Calculated properties

DFT-PBEsol run on monoclinic KO3Cl [P21/m], +2.25% shear strain between [100] and [010] finished: ⟨dNN⟩ = 1.752 Å, shortest center-to-vertex distance in the K coordination polyhedron = 2.767 Å, maximum first-shell bond length around potassium = 3.186 Å
HSE06+D3(BJ) run on Cd3S2Se [I-4m2] finished: calculated Eg = 1.9 eV
DFT-r2SCAN run on Zr8Si7Ge [No. 12] finished: mean density of states in a window of roughly ±0.4 eV centred on EF = 0.393 states/eV per atom
HSE06@PBE run on Ga2PAs [No. 156], -0.8% uniaxial strain along [0001] finished: calculated Eg = 1.5 eV; vs lab value: unstrained GaP0.5As0.5 (alloy, F-43m): band gap = 2.05 eV
DFT-PBEsol run on V6Na3N11 [No. 100], at 4 GPa finished: atomic volume = 13 Å³/atom
DFT-PBEsol run on Pb2CoLi6 [No. 189] finished: atomic volume = 18 Å³/atom
DFT (LDA) run on Ir2Co [No. 164], +2% biaxial strain in the (0001) plane finished: net spin moment = 0.5 μ_B/atom
GW (G₀W₀@PBE) run on Bi2Te3 [R-3m], +1% biaxial strain in the (0001) plane, other dimensions held finished: calculated min. direct gap = 0.445 eV; vs lab value: unstrained Bi2Te3 (R-3m): smallest direct gap = 0.18 eV
DFT-PBEsol run on AlInO3 [No. 194], +1% uniaxial strain along [0001] finished: atomic volume = 11 Å³/atom
HSE03 run on Ba3SeTe2 [P-6m2] finished: calculated Eg = 2.3 eV
DFT-PBEsol run on titanium monosilicide (TiSi) [No. 65], -2.4% uniaxial strain along [001] finished: lattice parameter a = 3.641 Å, cell length b = 4.173 Å, c = 3.699 Å, density = 4.489 g/cm³, ⟨dNN⟩ = 2.595 Å, shortest center-to-vertex distance in the Si coordination polyhedron = 2.595 Å; vs lab value: unstrained TiSi (Pnma): density = 4.21 g/cm³ (X-ray)
DFT-PBE run on SnTi5N6 [No. 12] finished: mean density of states in a window of roughly ±0.4 eV centred on EF = 0.462 states/eV per atom, modulus of rigidity (Hill average) = 149.2 GPa, Hill-averaged Young's modulus = 368.5 GPa
DFT-r2SCAN run on WNbS4, two-dimensional (2D) nanosheet (remark: without LO-TO splitting) finished: highest-frequency Γ mode without LO–TO splitting = 399 cm^-1
MACE-MPA-0 (machine-learned potential) run on Sr2BiNbS6 [P4/mmm] (remark: without LO-TO splitting) finished: highest-frequency Γ mode without LO–TO splitting = 354 cm^-1
DFT-r2SCAN run on In6P5As [No. 8] finished: density = 4.859 g/cm³, ⟨dNN⟩ = 2.562 Å, lattice parameter a = 18.29 Å, cell length b = 4.199 Å, c = 8.398 Å, conventional-cell β = 103.3 deg
DFT-PBE run on Sn2Hf4SiGeO16 [No. 47], +1% uniaxial strain along [010], other dimensions held finished: calculated min. direct gap = 1.840 eV
DFT-PBEsol run on AlIn2ScO6 [No. 146], R3 order with 46% unlike pairs finished: formation energy = -2.4 eV per atom
EDIP (force field) run on 3C-SiC [F-43m], +0.5% biaxial strain in the (001) plane finished: energy relative to the unstrained structure = 0.699 meV/atom, ⟨σ∥⟩ (tension positive) = 2.141 GPa
DFT-r2SCAN run on HgZn5S4Se2 [Cm] finished: formation energy = -0.8 eV per atom
r2SCAN+D3(BJ) run on Bi4Sn [I4/mmm] (remark: doubtful: it includes the strain energy of another functional's geometry) finished: formation energy = 0.2 eV per atom
PET-OMat-S (machine-learned potential) run on FeV [No. 221] finished: modulus of rigidity (Hill average) = 54.61 GPa, Hill-averaged Young's modulus = 150.6 GPa, single-crystal elastic constant C11 = 252.7 GPa, single-crystal elastic constant C12 = 184.2 GPa, single-crystal elastic constant C44 = 74.68 GPa; vs lab value: shear modulus = 65.6 GPa (ultrasonic pulse-echo)
DFT-PBE run on Ca2SiCO6 [No. 155] finished: electron effective mass = 0.72 m0
DFT-r2SCAN run on ScHfH4 [R-3m] (remark: doubtful: it includes the strain energy of another functional's geometry) finished: formation energy = -0.7 eV per atom
PW91 run on BiAsSe2Te, sheet finished: calculated min. direct gap = 1.111 eV